Computed values

crystal  symmetry  system  method  remark  result  measured
Ba2ZrTiO6  #225  started as R3m  DFT-PBEsol  -  density 6.217 g/cm³; mean distance to the nearest neighbour 2.175 Å; lattice constant a 8.166 Å; shortest distance from Ti to another atom 1.982 Å  -
LaCuOSe  #129  +2% biaxial strain in the (001) plane  HSE03  -  calculated smallest direct gap 2.447 eV  unstrained LaCuOSe (tetragonal, P4/nmm): band gap 2.82 eV (direct)
SiC  #44  -4.5% biaxial strain in the (001) plane  PET-OMat-S (machine-learned potential)  -  energy relative to the unstrained cell 55.90 meV/atom; mean in-plane stress, positive in tension -18.32 GPa  -
willemite-II Si3N4  -  +3% biaxial strain in the (001) plane  GFN1-xTB (tight binding)  -  volume 11 Å³ per atom  unstrained Si3N4 (P63/m): volume 10.40 Å³/atom (295 K, diffraction)
Rb3Ag3Bi2  P-6m2  on the lattice of K3Ag3Bi2  DFT-PBE  -  density of states within about 0.2 eV of the Fermi level 0.170 states/eV per atom  -
Hf2ZrTaSe8  P2/m  +0.5% uniaxial strain along [010]  PBE+D3(BJ)  doubtful  density of states within about 0.4 eV of the Fermi level 0.272 states/eV per atom  -
Mg2PbSnS4  #65  -  PET-OMAD-S (machine-learned potential)  -  formation energy -0.9 eV per atom  -
HfTaGeO6  #44  -  DFT-r2SCAN  -  density 9.529 g/cm³; mean distance to the nearest neighbour 2.097 Å; lattice constant a 3.518 Å; lattice constant b 4.988 Å; lattice constant c 10.49 Å; mean distance from the Ge site to its 8 nearest neighbours 2.167 Å  -